First-principles data

K₄MgNi₃F₁₂ (#229) | PBE+U | magnetic moment: 0.10 μ_B/atom
WMoS₂Se₂ (#156), (0001) plane strained biaxially by +3% | PBE+D3(BJ) | a-axis length: 3.310 Å | c lattice constant: 12.28 Å | density: 7.155 g/cm^3 | average nearest-neighbor distance: 2.469 Å | distance from selenium to the closest atom in its first coordination shell: 2.544 Å | maximum distance from Se to its first-shell neighbors: 2.550 Å
layered hexagonal aluminum nitride, (10-10) plane strained biaxially by +0.75% | GW (G0W0 from PBE) | calculated direct gap Eg,dir: 4.639 eV [observed: AlN (F-43m): smallest direct gap = 5.93 eV (film, spectroscopic ellipsometry)]
ordered Zr₀.₅Hf₀.₅O₂ (#115), at 3 gigapascals | PBE | volume per atom: 11.2 Å^3/atom
Ga₂AlN₃ (#186), (10-10) plane strained biaxially by -3% | mBJ | calculated E_gap: 3.80 eV [observed: Ga2AlN3 (alloy, P63mc): band gap = 4.09 eV (film, photoluminescence peak)]
HfTi₂SnO₈ (#44) | PBE | electron band mass: 0.79 m₀
GaScCl₆ (#146) | rVV10 | calculated E_gap: 3.12 eV
Cd3ZnSe4 (Pm) | r2SCAN | electron band mass: 0.10 m₀
GaAl2P3 (P3m1) | PBEsol | density: 2.946 g/cm^3 | average nearest-neighbor distance: 2.363 Å | a-axis length: 3.861 Å | c lattice constant: 9.457 Å | mean distance between the phosphorus site and the 4 closest atoms: 2.364 Å
ordered Ge₀.₂₅Si₀.₇₅ (#156), biaxially strained by +2% in the (10-10) plane, cell otherwise fixed | LDA | lowest Γ-point phonon frequency excluding acoustic modes (imaginary reported as negative): 90.04 cm⁻¹
HfSi₃O₈ (#71) | PBEsol (remark: doubtful: it includes the strain energy of another functional's geometry) | heat of formation: -2.76 eV per atom
orthorhombic chromium monoboride | r2SCAN (remark: without LO-TO splitting) | top zone-centre optical mode: 836 cm⁻¹